Simulation summary

1. LuAgSb2 [P4/nmm]: r2SCAN meta-GGA calculated density 9.16 g/cm3, formation energy ΔEcp relative to the most competing phases 36 meV per atom, cohesive energy per atom 3.64 eV/atom, total density of states (TDOS) at EF 0.26 per eV per atom
2. Ta3Zr5C7 [Cm]: DFT (PBE) magnetization M 0.00 Bohr magnetons per atom
3. AuCuK2Cl6 [P2_1/c]: HSE06 hybrid DFT computed energy band gap 0.52 eV
4. EuMoN2 [P63/mmc]: DFT (PBE) magnetization M 1.74 Bohr magnetons per atom
5. Be6O3N2 [R3m]: DFT (PBE) atomic volume 7.0 Å³/atom
6. manganous carbonate (MnCO3) [P2/c]: r²SCAN+U atomic volume 10.7 Å³/atom; vs experimental value: MnCO3 (R-3c): volume = 10.29 Å³/atom (295 K, diffraction)
7. Al2AgLiS4 [Pc]: r2SCAN meta-GGA magnetization M 0.00 Bohr magnetons per atom
8. Mn4NBr5 [P-3m1]: HSE06 hybrid DFT Eg (HSE06) 0.58 eV
9. tetragonal Ruddlesden-Popper Hf2Sr3O7: HSE06 hybrid DFT magnetization M 0.00 Bohr magnetons per atom
10. tripotassium phosphide (K3P) [P6_3/mmc]: evGW0 from r²SCAN lowest direct quasiparticle bandgap at the evGW₀ level 1.30 eV
11. Ag2PrTlTe3 [R3m]: r²SCAN+rVV10 atomic volume 31.1 Å³/atom
12. RuLa [Pm-3m]: DFT (PBE) calculated density 8.82 g/cm3, cohesive energy per atom 5.51 eV/atom, total density of states (TDOS) at EF 0.75 per eV per atom
13. Zr3HfO6Te2 [P4mm]: r²SCAN+rVV10 magnetization M 0.00 Bohr magnetons per atom
14. lithium tetrahydroxyborate (LiH4BO4) [C2]: r²SCAN+rVV10 calculated density 1.95 g/cm3, formation energy ΔEcp relative to the most competing phases 49 meV per atom, cohesive energy per atom 4.51 eV/atom; vs experimental value: LiH4BO4 (Pbca): density = 1.8 g/cm³ (298 K)
15. Mn4Fe3S8 [I-4m2]: r²SCAN+rVV10 calculated density 3.50 g/cm3, cohesive energy per atom 4.36 eV/atom
16. BeB2C2 [Pbcm]: r2SCAN meta-GGA heat of formation -0.12 eV/atom
17. strontium cobaltate (SrCoO3) [P4/mmm]: r²SCAN+U computed energy band gap 0.00 eV
18. dicobalt phosphide (Co2P) [Fm-3m]: r2SCAN meta-GGA atomic volume 11.1 Å³/atom; vs experimental value: Co2P (Pnma): volume = 10.92 Å³/atom (diffraction)
19. ZrSeS [P3m1]: G0W0 with the Wannier-Mott model (from r²SCAN) (remark: estimated for the indirect exciton, with the direct one at 2.21 eV, and with the binding by the Wannier-Mott model) computed Eg^opt (G0W0+BSE) 1.52 eV; vs experimental value: ZrSeS (alloy, P-3m1): band gap = 1.32 eV (optical absorption)
20. zinc silicon diphosphide (ZnSiP2) [P-4m2]: HSE06 hybrid DFT computed energy band gap 1.45 eV; vs experimental value: ZnSiP2 (I-42d): band gap = 2.08 eV (300 K, pseudodirect, reflectance spectra)
21. Sr(SCN)2 [C2/c]: r2SCAN meta-GGA calculated density 2.52 g/cm3, formation energy ΔEcp relative to the most competing phases 144 meV per atom, cohesive energy per atom 5.21 eV/atom
22. barium squarate (BaC4O4) [I4/mcm]: PBE0 heat of formation -1.23 eV/atom
23. V2OCl2 [Fddd]: r²SCAN+U heat of formation -1.61 eV/atom
24. L12 Pd3La: r2SCAN meta-GGA shear elastic modulus 47 GPa, Young modulus 124 GPa